Computed values

We ran MACE-MPA-0+D3(BJ) (machine-learned potential) on silicon diphosphate (space group P2<sub>1</sub>/c) and found that its energy difference ΔE with respect to the P63/m phase is 44.52 meV/atom.
When In2Ga2P3As (space group Pmm2) is calculated with PBEsol, the lattice constant a is 4.020 Å, the lattice parameter b is 8.068 Å, the c-axis length is 5.741 Å, the mass density is 4.789 g/cm^3, the mean distance to the closest neighbouring atom is 2.428 Å and the shortest center-to-vertex distance in the Ga coordination polyhedron is 2.373 Å.
We ran GW (G0W0@PBE) on ScAlN<sub>2</sub> (space group P3m1) (with the lattice vectors of GaAlN<sub>2</sub>) and found that its calculated bandgap is 4.1 eV.
We ran PBEsol on lead ferrotantalate (space group P4/mmm) (+0.8% (001) biaxial strain) (remark: not the ground state) and found that its density of states within about 0.2 eV of the Fermi energy is 0.314 states/eV per atom, its spin polarization around the Fermi energy is -49.70 %, its largest local spin magnetic moment μ<sub>spin</sub> is 2.941 μ_B, its strain-induced change in total energy is 1.542 meV/atom and its half-trace of the in-plane stress tensor (compression negative) is 2.452 GPa. In experiments on unstrained Pb2FeTaO6 (alloy, R3m), the ordered moment is 3.08 μB (for Fe, 10 K, neutron powder diffraction).
We ran vdW-DF-cx on TaCo2Ag (space group P4/mmm) and found that its average Fermi velocity is 4.208 10⁵ m/s.
We ran PET-OMat-S (machine-learned potential) on InC<sub>6</sub> (space group P6/mmm) and found that its min. optical phonon freq. at Γ (imag. as negative) is -93.85 cm⁻¹.
We ran PBEsol on Ba<sub>4</sub>BiSb (space group I4mm) (-2% (001) biaxial strain) and found that its calculated bandgap is 0.0 eV.
When ReMo₂WS₈ (space group Imm2, orthorhombic) (+2.4% biaxial strain parallel to (010), zero out-of-plane strain) is calculated with PBE+D3(BJ) (remark: doubtful), the density of states within about 0.4 eV of the Fermi energy is 0.265 states/eV per atom.
When Pb<sub>7</sub>GeO<sub>8</sub> (space group Cm) is calculated with LDA, the conduction-band effective mass is 0.36 m_e.
When WZrS<sub>3</sub>Se (space group P3m1) is calculated with GFN1-xTB (tight binding) (remark: doubtful: it relaxed to a cell whose proportions differ from the given one's by over 8%), the density of states within about 0.2 eV of the Fermi energy is 0.415 states/eV per atom.
We ran PBEsol on fluorite-type magnesium difluoride and found that its mass density is 3.436 g/cm^3, its mean distance to the closest neighbouring atom is 2.138 Å, its lattice constant a is 4.938 Å and its average distance from the Mg site to its 8 nearest neighbors is 2.138 Å. In experiments on MgF2 (P42/mnm), the density is 3.18 g/cm³ (Irtran-1).
We ran PBE+D3(BJ) on InGa2AlAs4 (space group P-4m2) and found that its calculated E<sub>g</sub> (direct) is 0.337 eV.